{"formula": "NdCo12B6", "sg": "R-3m", "xc": "r²SCAN", "remark": "4f moments left out", "largest atomic magnetic moment [μ_B]": 1.35, "saturation magnetization [T]": 0.60, "magnitude of the spin polarization at the Fermi level [%]": 28, "ferromagnetic stabilization energy relative to the lowest competing magnetic order [meV per magnetic atom]": 8, "measured": "saturation moment per atom 0.316 μB (SrNi12B6 type, 77 K)"}
{"formula": "Mn4Co8GaSi3", "sg": "R-3m", "xc": "r²SCAN", "largest atomic magnetic moment [μ_B]": 3.02, "saturation magnetization [T]": 1.26, "magnitude of the spin polarization at the Fermi level [%]": 84, "ferromagnetic stabilization energy relative to the lowest competing magnetic order [meV per magnetic atom]": 66}
{"formula": "RuC4O4F6", "sg": "P-1", "xc": "r²SCAN+rVV10", "remark": "the magnetic order is undecided", "largest atomic magnetic moment [μ_B]": 0.75, "saturation magnetization [T]": 0.06, "ferromagnetic stabilization energy relative to the lowest competing magnetic order [meV per magnetic atom]": 0.0}
{"formula": "LiNiSbO4", "sg": "P4122", "xc": "r²SCAN+rVV10", "largest atomic magnetic moment [μ_B]": 1.64, "saturation magnetization [T]": 0.00, "ferromagnetic stabilization energy relative to the lowest competing magnetic order [meV per magnetic atom]": -4}
{"formula": "Zr3Co8In", "sg": "P3m1", "xc": "r²SCAN", "remark": "the magnetic order is undecided", "largest atomic magnetic moment [μ_B]": 1.74, "saturation magnetization [T]": 0.73, "magnitude of the spin polarization at the Fermi level [%]": 47, "ferromagnetic stabilization energy relative to the lowest competing magnetic order [meV per magnetic atom]": 1}
{"formula": "Mn6Fe7", "sg": "C2/m", "xc": "r²SCAN", "largest atomic magnetic moment [μ_B]": 3.37, "saturation magnetization [T]": 0.00, "magnitude of the spin polarization at the Fermi level [%]": 0.00}
{"formula": "Mn3Pd5", "sg": "Cmmm", "xc": "r²SCAN", "largest atomic magnetic moment [μ_B]": 4.17, "saturation magnetization [T]": 0.42, "magnitude of the spin polarization at the Fermi level [%]": 4, "ferromagnetic stabilization energy relative to the lowest competing magnetic order [meV per magnetic atom]": -82, "measured": "ordered moment 3.4 μB (orthorhombic, powder, for Mn, other of two inequivalent Mn sites, neutron diffraction)"}
{"formula": "chromium dioxide", "sg": "Pnma", "xc": "r²SCAN", "largest atomic magnetic moment [μ_B]": 1.80, "saturation magnetization [T]": 0.75, "ferromagnetic stabilization energy relative to the lowest competing magnetic order [meV per magnetic atom]": 54, "measured": "CrO2 (P42/mnm): saturation magnetisation 0.62 T (293 K)"}
{"formula": "Sr3Fe2O5Br2", "sg": "I4/mmm", "xc": "r²SCAN+U+rVV10", "largest atomic magnetic moment [μ_B]": 3.75, "saturation magnetization [T]": 0.00, "ferromagnetic stabilization energy relative to the lowest competing magnetic order [meV per magnetic atom]": -299, "measured": "ordered moment 4.07 μB (for Fe, at 2 K, by neutron diffraction, on a powder)"}
{"formula": "Ti5Te8", "sg": "C2/m", "xc": "r²SCAN", "largest atomic magnetic moment [μ_B]": 0.70, "saturation magnetization [T]": 0.00, "magnitude of the spin polarization at the Fermi level [%]": 0.00, "ferromagnetic stabilization energy relative to the lowest competing magnetic order [meV per magnetic atom]": -6}
{"formula": "Ti5Fe3", "sg": "Im-3m", "xc": "r²SCAN", "largest atomic magnetic moment [μ_B]": 2.09, "saturation magnetization [T]": 0.13, "magnitude of the spin polarization at the Fermi level [%]": 36.1}
{"formula": "Ti2VO4", "sg": "Fdd2", "xc": "HSE", "largest atomic magnetic moment [μ_B]": 2.00, "saturation magnetization [T]": 0.16, "ferromagnetic stabilization energy relative to the lowest competing magnetic order [meV per magnetic atom]": 9}
{"formula": "Fe4Ni15Zn", "sg": "P4/mmm", "xc": "r²SCAN", "largest atomic magnetic moment [μ_B]": 3.18, "saturation magnetization [T]": 1.20, "magnitude of the spin polarization at the Fermi level [%]": 44, "ferromagnetic stabilization energy relative to the lowest competing magnetic order [meV per magnetic atom]": 8}
{"formula": "Ba2CdRuO6", "sg": "Fm-3m", "xc": "r²SCAN", "largest atomic magnetic moment [μ_B]": 1.07, "saturation magnetization [T]": 0.16, "magnitude of the spin polarization at the Fermi level [%]": 100, "ferromagnetic stabilization energy relative to the lowest competing magnetic order [meV per magnetic atom]": 11}
{"formula": "LaCuO3", "sg": "Pm-3m", "xc": "r²SCAN+U", "largest atomic magnetic moment [μ_B]": 0.77, "saturation magnetization [T]": 0.00, "ferromagnetic stabilization energy relative to the lowest competing magnetic order [meV per magnetic atom]": -137}
{"formula": "GdYAl", "sg": "Pnma", "xc": "r²SCAN", "remark": "the magnetic order is undecided", "largest atomic magnetic moment [μ_B]": 7.45, "saturation magnetization [T]": 1.15, "magnitude of the spin polarization at the Fermi level [%]": 58, "ferromagnetic stabilization energy relative to the lowest competing magnetic order [meV per magnetic atom]": 2}
{"formula": "Rh2CoSn", "sg": "I4/mmm", "xc": "r²SCAN", "largest atomic magnetic moment [μ_B]": 2.13, "saturation magnetization [T]": 0.55, "magnitude of the spin polarization at the Fermi level [%]": 21, "measured": "saturation moment per atom 0.61 μB"}
{"formula": "CoH6C4O6", "sg": "P21/c", "xc": "r²SCAN+U+rVV10", "largest atomic magnetic moment [μ_B]": 2.61, "saturation magnetization [T]": 0.00, "ferromagnetic stabilization energy relative to the lowest competing magnetic order [meV per magnetic atom]": -7}
{"formula": "MnNi3Ga", "sg": "C2/c", "xc": "r²SCAN", "largest atomic magnetic moment [μ_B]": 3.51, "saturation magnetization [T]": 0.00, "magnitude of the spin polarization at the Fermi level [%]": 0.00, "ferromagnetic stabilization energy relative to the lowest competing magnetic order [meV per magnetic atom]": -7}
{"formula": "tetragonal PbVO3", "xc": "r²SCAN+U", "largest atomic magnetic moment [μ_B]": 0.71, "saturation magnetization [T]": 0.00, "ferromagnetic stabilization energy relative to the lowest competing magnetic order [meV per magnetic atom]": -16}
{"formula": "LaMn6Ge6", "sg": "P6/mmm", "xc": "r²SCAN", "largest atomic magnetic moment [μ_B]": 2.53, "saturation magnetization [T]": 0.79}
{"formula": "Fe3Sn7", "sg": "Im-3m", "xc": "r²SCAN", "largest atomic magnetic moment [μ_B]": 2.57, "saturation magnetization [T]": 0.00, "magnitude of the spin polarization at the Fermi level [%]": 0.00, "ferromagnetic stabilization energy relative to the lowest competing magnetic order [meV per magnetic atom]": -30}
{"formula": "åkermanite-type Sr2CoSi2O7", "xc": "r²SCAN+U", "largest atomic magnetic moment [μ_B]": 2.51, "saturation magnetization [T]": 0.00, "ferromagnetic stabilization energy relative to the lowest competing magnetic order [meV per magnetic atom]": -3, "measured": "ordered moment 2.86 μB (single crystal, for Co, 2.3 K, single-crystal neutron diffraction), saturation moment per atom 0.2917 μB (single crystal, in a saturating field, 2 K, high-field magnetization up to 32 T)"}
{"formula": "BaMn2O3", "sg": "Immm", "xc": "r²SCAN", "largest atomic magnetic moment [μ_B]": 3.92, "saturation magnetization [T]": 0.00, "ferromagnetic stabilization energy relative to the lowest competing magnetic order [meV per magnetic atom]": -126, "measured": "ordered moment 4.7 μB (for Mn, roughly, at 3 K, by neutron diffraction, on a powder)"}
{"formula": "TaMn2Al5", "sg": "I4/mmm", "xc": "r²SCAN", "largest atomic magnetic moment [μ_B]": 2.76, "saturation magnetization [T]": 0.51, "magnitude of the spin polarization at the Fermi level [%]": 19, "ferromagnetic stabilization energy relative to the lowest competing magnetic order [meV per magnetic atom]": 21}
{"formula": "hexavanadium tridecaoxide", "sg": "C2", "xc": "HSE", "largest atomic magnetic moment [μ_B]": 0.71, "saturation magnetization [T]": 0.00, "ferromagnetic stabilization energy relative to the lowest competing magnetic order [meV per magnetic atom]": -6}
{"formula": "La3SnSi", "sg": "Cmcm", "xc": "r²SCAN+rVV10", "largest atomic magnetic moment [μ_B]": 0.24, "saturation magnetization [T]": 0.00, "magnitude of the spin polarization at the Fermi level [%]": 0.00, "ferromagnetic stabilization energy relative to the lowest competing magnetic order [meV per magnetic atom]": -10}
{"formula": "perovskite neodymium chromite", "xc": "r²SCAN+U", "remark": "4f moments left out", "largest atomic magnetic moment [μ_B]": 2.38, "saturation magnetization [T]": 0.00, "ferromagnetic stabilization energy relative to the lowest competing magnetic order [meV per magnetic atom]": -46, "measured": "ordered moment 2.55 μB (for Cr, 4.2 K)"}
{"formula": "kagome Fe3Sn2", "sg": "R-3m", "xc": "r²SCAN", "largest atomic magnetic moment [μ_B]": 2.64, "saturation magnetization [T]": 1.04, "magnitude of the spin polarization at the Fermi level [%]": 23, "ferromagnetic stabilization energy relative to the lowest competing magnetic order [meV per magnetic atom]": 10, "measured": "ordered moment 2.02 μB (rhombohedral, for Fe, 4.2 K), net moment 1.18 μB/atom (roughly, at 5 K)"}
{"formula": "ScWO4", "sg": "P2/c", "xc": "r²SCAN+U", "largest atomic magnetic moment [μ_B]": 0.40, "saturation magnetization [T]": 0.00, "ferromagnetic stabilization energy relative to the lowest competing magnetic order [meV per magnetic atom]": -10}
{"formula": "TmNiI", "sg": "P-3m1", "xc": "r²SCAN+rVV10", "remark": "4f moments left out; the magnetic order is undecided", "largest atomic magnetic moment [μ_B]": 0.14, "saturation magnetization [T]": 0.02, "magnitude of the spin polarization at the Fermi level [%]": 66, "ferromagnetic stabilization energy relative to the lowest competing magnetic order [meV per magnetic atom]": 0.0}
{"formula": "Fe7Al3", "sg": "C2/m", "xc": "r²SCAN", "largest atomic magnetic moment [μ_B]": 2.69, "saturation magnetization [T]": 1.62, "magnitude of the spin polarization at the Fermi level [%]": 11, "ferromagnetic stabilization energy relative to the lowest competing magnetic order [meV per magnetic atom]": 55}